Simulation summary

When substitutional zinc on the aluminum site (next to 6 Al, 3 Nb and 3 Ti) in titanium niobium aluminum carbide TiNb3Al2C2 [P3m1] (1 in every 8 substituted) is calculated with PET-OMAD-S (machine-learned potential), the substitution energy is 0.66 eV.

We ran r²SCAN+D4 on a 2D form of CaAsTe3 [R-3] (1-layer-thick film) and found that its CBM depth below vacuum is 4.67 eV.

When SnSi2Ge [Cm] is calculated with LDA, the mixing energy relative to SnSi3 and SnGe3 in the R3m structure is 12.26 meV per atom.

We ran PBE on a (010) slab of palladium nickel silicide PdNiSi2 [P2_1/m] (t_film = 6.8 Å) and found that its average distance from each atom to its closest neighbor is 2.290 Å, its extent of the slab's atomic coordinates along the surface normal is 4.985 Å and its smallest interatomic separation is 2.214 Å.

We ran PBE+D3+U on CuSn3O4 [Pmm2] and found that its mean density of states in a window of roughly ±0.2 eV centred on EF is 0.240 states/eV per atom.

We ran HSE06@PBE on MgZn3S2Se2 (11-20) [P3m1] (t_film = 10.0 Å) and found that its calculated electronic band gap is 3.13 eV.

When Si3C2Ge [I-4m2] is calculated with PET-OMAD-S (machine-learned potential), the shear modulus (VRH average) is 77.26 GPa, the modulus of elasticity (Hill average) is 197.9 GPa, the second-order elastic constant C11 is 221.9 GPa, the second-order elastic constant C12 is 96.51 GPa, the second-order elastic constant C13 is 119.3 GPa and the second-order elastic constant C33 is 248.0 GPa.

We ran revTPSS on CsKSe [F-43m] (remark: doubtful) and found that its orientationally averaged effective hole mass (harmonic average) is 2.165 m₀.

When the neutral zinc vacancy (site 4 of 7) in magnesium zinc oxide MgZn7O8 [P3m1] (48-atom host supercell, chemical potentials taken from the elemental phases) is calculated with PBE, the formation energy is 5.27 eV.

We ran r2SCAN on Li4Zn4As3P [P-43m] and found that its orientationally averaged effective hole mass (harmonic average) is 0.187 m₀, its shear modulus (VRH average) is 49.30 GPa, its modulus of elasticity (Hill average) is 117.4 GPa, its maximum zone-centre vibrational frequency of the computational cell is 389.5 1/cm, its mixing energy relative to LiZnAs and LiZnP in the F-43m structure is 3.341 meV per atom and its VRH Poisson's ratio is 0.190.

When substitutional gallium on the tin site in tin silicide SnSi3 [R3m] (1 in every 7 substituted) is calculated with PET-OMat-S (machine-learned potential), the substitution energy is -0.29 eV.

When a (10-10) slab of LiAg intermetallic [R-3m] (t_film = 6.8 Å) is calculated with PBE, the WF is 3.30 eV.

We ran r²SCAN+D3(BJ) on the neutral hafnium vacancy in hafnium tin platinum selenide HfSnPtSe6 [P3m1] (calculated in a cell of 36 atoms) and found that its average outward relaxation of the first-neighbor shell around the defect is -0.008 Å and its largest atomic shift in the host crystal is 0.225 Å.

We ran PBE on substitutional chlorine on the oxygen site (site 5 of 6) in barium hafnium titanium oxide Ba3HfTi2O9 [Pmm2] (1 in every 18 substituted) and found that its calculated widest band gap in the vicinity of the Fermi level is 2.363 eV and its calculated HOMO-LUMO gap is 0.000 eV.

When the (11-20) surface of HgZnSSe [P3m1] (4.0 Å film) is calculated with PBEsol, the average distance from each atom to its closest neighbor is 2.337 Å, the extent of the slab's atomic coordinates along the surface normal is 2.807 Å and the smallest interatomic separation is 2.243 Å.

When a (11-20) slab of cadmium zinc telluride CdZnTe2 [R3m] (t_film = 9.0 Å) is calculated with revPBE, the ionisation energy is 5.21 eV.

We ran PBE on a (110) surface slab of NiFe intermetallic (thickness ~10 Å, Mn replacing the outermost Fe atoms) (remark: doubtful) and found that its spin polarization near the Fermi level is -42.05 %.

We ran PBE on the (100) surface of MnVO4 [Cmmm] (12.7 Å film) and found that its net spin moment is 0.67 μB per atom.

We ran LDA on the cobalt nickel boride CoNiB [Ima2] and found that its mean density of states in a window of roughly ±0.4 eV centred on EF is 1.168 states/eV per atom, its spin polarization near the Fermi level is -4.12 % and its maximum local spin moment is 0.078 Bohr magnetons.

We ran PBE on the rhodium silicide RhSi [P2_1/c] and found that its cell volume per atom is 13.4 Å^3/atom. Measurements on RhSi (P21/c) find a volume of 13.04 Å³/atom (diffraction).

We ran r2SCAN on neutral antisite antimony on the arsenic sublattice in GaAl2AsSb2 [Cm] (30-atom host supercell, chemical potentials taken from the elemental phases) and found that its formation energy is 0.57 eV.

When a 2D form of platinum telluride PtTe [R-3m] (3L) is calculated with r2SCAN, the mean density of states in a window of roughly ±0.2 eV centred on EF is 0.454 states/eV per atom.

We ran PBEsol on zinc-blende SiGe (110) (9.8 Å thick hydrogen-passivated film) and found that its surface energy γ relative to the bulk crystal and gas-phase H2 is 0.253 J m-2.

We ran PBEsol on TiNbCN [C2/m] and found that its elastic-constant Debye temperature TD is 816.3 K.